First-principles data

Formula; Space group; System; Functional; Remark; Ionization potential (IP) [eV]; expt.
CdS; Pmmn; (010) surface, 6.4 Å film; HSEsol+SOC; -; 6.53; CdS (P63mc): ionisation energy 7.26 eV (photoemission)
Hg1 Sn1 Te4 Tl2(100) surface; I-42m, #121; 8.4 Å film; DFT-HSE06; -; 5.73; -
Ga5 In3 S4 Se4; Pm, #6; two-dimensional structure, 2 layers; rVV10; doubtful; 5.74; -
VPt3S2Se6; -; sheet; r2SCAN+rVV10; -; 5.50; -